Simulation summary

compound & symmetry & case & method & remark & atomic volume [Å³ per atom] & measured \\
\hline
SnMg$_{2}$GeN$_{4}$ & Pmn2$_{1}$, #31 & -1.5% strain applied along the [100] axis & PBEsol & - & 12.7 & - \\
AlAuZr & Amm2, #38 & - & r2SCAN+D3(BJ) & - & 18.2 & - \\
AgY$_{2}$Cd & P4/mmm, #123 & biaxial ε$_{∥}$ = -1.2%, (001) plane & HSE06 & - & 25.0 & - \\
TiN & P6$_{3}$/mmc, #194 & initially NiAs-type & LDA & - & 9.4 & TiN (Fm-3m): volume 9.51 Å³/atom (diffraction) \\
AlAu & P4/nmm, #129 & - & PBEsol & - & 16.5 & - \\
ZnAsP & I2$_{1}$2$_{1}$2$_{1}$, #24 & - & MACE-MPA-0 (machine-learned potential) & - & 21.0 & - \\
half-Heusler PtMgSb & F$\bar{4}$3m, #216 & - & PET-OMat-S (machine-learned potential) & - & 21.4 & - \\
ordered CdS$_{0.25}$Se$_{0.25}$Te$_{0.5}$ & R3m & -1% biaxial strain in the (0001) plane & HSE06 & - & 30.7 & - \\
Pd$_{4}$Ba$_{4}$Te$_{3}$Se & Imm2, #44 & biaxial ε$_{∥}$ = +2%, (010) plane & PBEsol & - & 27.9 & - \\
Al$_{2}$Cu$_{2}$MoV & P4mm, #99 & - & r2SCAN & - & 13.7 & - \\
AgCuBr$_{2}$ & P$\bar{4}$m2, #115 & - & HSE06 & - & 27.0 & - \\
β-SiC & - & biaxial ε$_{∥}$ = +4.5%, (111) plane & MEAM (force field) & - & 11.0 & unstrained SiC (F-43m): volume 10.35 Å³/atom (diffraction) \\
CuScO$_{2}$ & C2/m, #12 & - & r2SCAN & - & 12.8 & CuScO2 (P63/mmc): volume 12.74 Å³/atom (290 K, diffraction) \\
Cd$_{4}$SSe$_{2}$Te & Pmm2, #25 & - & PET-OMAD-S (machine-learned potential) & - & 28.7 & - \\
AlGaN$_{2}$ & R$\bar{3}$m, #166 & at p = 6 GPa & PBEsol & - & 8.6 & - \\
WZrN & Imma, #74 & - & HSE06 & - & 13.4 & - \\
CaLaZn4 & Imm2 & - & HSE06 & - & 22.5 & - \\
WMo$_{2}$Se$_{6}$ & Cm, #8 & - & GFN1-xTB (tight binding) & doubtful: it relaxed to a cell whose proportions differ from the given one's by over 8% & 19.5 & - \\
HfZrS$_{3}$Te & P3m1, #156 & biaxial ε$_{∥}$ = -0.5%, (0001) plane & r2SCAN+rVV10 & - & 24.7 & - \\
GaAl3P3Sb & Amm2 & - & HSE06 & - & 22.4 & - \\
Bi$_{2}$Sr$_{3}$Se$_{6}$ & R$\bar{3}$m, #166 & -1.5% strain applied along the [1$\bar{1}$00] axis & r2SCAN+D3(BJ) & - & 29.6 & - \\
MgKAsCl$_{6}$ & P312, #149 & - & PET-MAD-S 1.6 (machine-learned potential) & - & 28.1 & - \\
Mg$_{4}$STe$_{3}$ & R3m, #160 & - & PET-OMat-S (machine-learned potential) & - & 31.4 & - \\
CuNa$_{4}$KO$_{2}$Se & P4/mmm, #123 & +3% strain applied along the [001] axis & N12 & - & 21.0 & - \\
1T-PtS$_{2}$ & - & - & vdW-DF3-opt2 & doubtful: it relaxed to a cell whose proportions differ from the given one's by over 8% & 17.9 & volume 18.26 Å³/atom (diffraction) \\
Sn$_{2}$AgIn$_{2}$ & P$\bar{3}$m1, #164 & - & PET-OMAD-S (machine-learned potential) & - & 25.9 & - \\
Nb$_{4}$SiC$_{2}$P & P$\bar{6}$m2, #187 & - & PBEsol & - & 13.5 & - \\
V$_{2}$Ti$_{2}$CN$_{3}$ & Imm2, #44 & - & PET-OMat-S (machine-learned potential) & - & 9.3 & - \\
Zn$_{5}$V & Cmmm, #65 & - & r2SCAN & - & 13.8 & - \\
AgCoSc$_{2}$ & P4/mmm, #123 & - & r2SCAN & - & 17.8 & - \\
NiAl5 & P-3m1 & - & HSE06 & - & 14.9 & - \\
Ba$_{2}$Sb & Fm$\bar{3}$m, #225 & - & TM & - & 45.5 & - \\